Computed values

## zirconium oxide, (100) film, ~7 Å thick, outermost O replaced by S
HSE06@PBE results
calculated E$_{g}$^dir: 2.605 eV

## silicon(IV) oxide [Pna2$_{1}$], (010) facet, thickness t = 7.1 Å
HSE06@PBE results
calculated E$_{g}$^dir: 5.531 eV
experiment: bulk SiO2 (P42/mnm): optical gap 8.75 eV (single crystal, 290 K, optical absorption threshold)

## potassium iodide, (001) film, ~10 Å thick, outermost K replaced by Cs
HSE06 hybrid DFT results
calculated E$_{g}$^dir: 4.527 eV

## MgSiO3 [R3c]
HSE06@PBE results
calculated E$_{g}$^dir: 7.620 eV
experiment: MgSiO3 (enstatite, Pbca): band gap 8.8 eV (300 K, normal-incidence specular reflectance)

## GaInPAs [Pmn2$_{1}$], (100) facet, thickness t = 8.3 Å
DFT (PBE) results
calculated E$_{g}$^dir: 1.236 eV

## common salt, (110) film, ~8 Å thick, outermost Na replaced by Li
HSE06@PBE results
calculated E$_{g}$^dir: 5.828 eV

## PbSbO$_{2}$Br [I4mm], (100) facet, thickness t = 7.9 Å
HSE06 hybrid DFT results
calculated E$_{g}$^dir: 2.783 eV
experiment: bulk PbSbO2Br (alloy, I4/mmm): band gap 2.67 eV (UV/Vis diffuse reflectance)

## AlGaN$_{2}$ [P3m1]
PBE+D3(BJ) results
calculated E$_{g}$^dir: 2.982 eV